DFT results

r2SCAN+rVV10 gives InCu<sub>3</sub>I<sub>6</sub> in P-31m a volume per atom of 31.1 Å³/atom.

r²SCAN predicts that BiLiO<sub>2</sub> in I4mm has a volume per atom of 16.9 Å³/atom. When BiLiO2 (Ibam) is measured, the volume is 14.51 Å³/atom (diffraction).

r²SCAN gives WPb<sub>4</sub>BaO<sub>8</sub> in P-4n2 a volume per atom of 20.0 Å³/atom.

r²SCAN predicts that GdWRu4Si3 in P4/nmm has a volume per atom of 15.4 Å³/atom.

r²SCAN gives Cu<sub>4</sub>Nb<sub>5</sub>Si<sub>4</sub> in I4/m a volume per atom of 14.3 Å³/atom. In experiments on it, the volume is 14.38 Å³/atom (diffraction).

PBE gives Ga<sub>2</sub>BaSiS<sub>6</sub> in P1 a volume per atom of 23.9 Å³/atom.

PBE predicts that CsBaScTe3 in Cmcm has a volume per atom of 49.0 Å³/atom.

r2SCAN+U gives Fe<sub>3</sub>Na<sub>4</sub>O<sub>8</sub> in R-3m a volume per atom of 10.8 Å³/atom.

r²SCAN gives Mn<sub>2</sub>KH<sub>5</sub> in I222 a volume per atom of 14.1 Å³/atom.

HSE06 predicts that Pb2CdF6 in P-62m has a volume per atom of 14.3 Å³/atom.

PBE predicts that ZnNi<sub>3</sub>Sm<sub>2</sub> in R-3m has a volume per atom of 16.9 Å³/atom.

PBE0 gives KIF<sub>4</sub> in P2/c a volume per atom of 20.9 Å³/atom.